Crystal, Symmetry, System, Method, Remark, Result, experiment
LiCa7Te8F48, I4mm, -, r2SCAN meta-GGA, -, volume 19.9 Å³ per atom, -
TlAlS2, C2/c, -, r2SCAN+rVV10, -, net magnetic moment 0.00 μB per atom, -
monoclinic Ba2WO2N2, "P21/c, No. 14", (010) surface plane, "HSE06, with the vacuum from r2SCAN", -, ionisation energy by HSE06 at the most stable face 3.83 eV; electron affinity by HSE06 -0.29 eV, -
monoclinic calcium aluminum thorium oxide CaAl2ThO6, "P21/m, No. 11", -, r2SCAN meta-GGA, -, depth of the self-trapped hole's level 1.35 eV; hole self-trapping energy 0.43 eV, -
rhombohedral zirconium carbide Zr3C, "R-3m, No. 166", (10-14) surface plane, r2SCAN meta-GGA, -, surface energy 1.70 J/m², -
La3TaSeS6, P63, -, HSE06 hybrid DFT, -, computed band gap 2.38 eV, -
orthorhombic intermetallic NbPtAl, "Cmcm, No. 63", -, r2SCAN meta-GGA, -, net magnetic moment 0.00 μB per atom, -
larnite (Ca2SiO4), -, -, an estimate of Ce³⁺'s light (PBEsol ΔSCF and a learned potential's force constants), -, estimated Stokes shift of Ce³⁺ 0.66 eV; estimated width of each of Ce³⁺'s two emission bands at 300 K 319 meV, -
orthorhombic nickel thorium oxide NiThO, "Cmcm, No. 63", -, DFT (PBEsol), -, formation energy -1.96 eV per atom, -
monoclinic ZnIn2SiP4, "Pc, No. 7", (100) surface plane, r2SCAN+rVV10, may be polar, surface energy 0.95 J/m², -
monoclinic TiMo3Co3NiSi4, "Pm, No. 6", -, r2SCAN meta-GGA, -, bulk modulus 258 GPa, -
Bi3Mn2SbSeS7, P21/m, (101) surface, r2SCAN+rVV10, -, ionization potential 5.02 eV, -
tetragonal Be2PCl, "I-42d, No. 122", -, r2SCAN meta-GGA, -, formation energy -0.67 eV per atom, -
orthorhombic Ac4PoTe5, "Pmc21, No. 26", -, "the study of doping limits (r2SCAN+rVV10, against HSE06's band edges)", -, p-type doping limit above the valence-band top 0.01 eV; n-type doping limit below the conduction-band bottom -1.47 eV, -
rhombohedral Sc15CmO24, "R-3, No. 148", -, r2SCAN meta-GGA, -, density 4.45 g/cm³; energy above competing phases 22 meV/atom; cohesive energy 7.13 eV/atom, -
Bi6SeO12, R-3, (21-31) surface, r2SCAN meta-GGA, -, surface energy 0.39 J/m², -
monoclinic Hf2N2Po, "P21/c, No. 14", -, r2SCAN meta-GGA, with spin-orbit coupling, energy above competing phases 84 meV/atom, -
rhombohedral intermetallic Sc2WAl3, "R-3m, No. 166", (21-31) surface plane, r2SCAN meta-GGA, -, work function 3.73 eV, -
1T-HfS2, -, -, HSE06 hybrid DFT, -, computed least direct gap 2.81 eV; computed band gap with spin-orbit coupling 1.94 eV, band gap = 1.96 eV
monoclinic RbYP4O12, "P21/c, No. 14", -, HSE06 hybrid DFT, -, computed least direct gap 7.60 eV, -
RhPtAs, Fm-3m, (331) surface, r2SCAN+rVV10, -, surface energy 1.31 J/m², -
monoclinic WSeS, "Pm, No. 6", -, vdW-DF3-opt2, -, net magnetic moment 0.00 μB per atom, -
YMgO, Cmce, neutral Mg vacancy, r2SCAN meta-GGA, -, change of the net moment by a vacancy 0.00 μB, -
monoclinic copper nickel gallium telluride Cu4NiGa3Te8, "P2, No. 3", -, r2SCAN meta-GGA, -, formation energy -0.17 eV per atom, -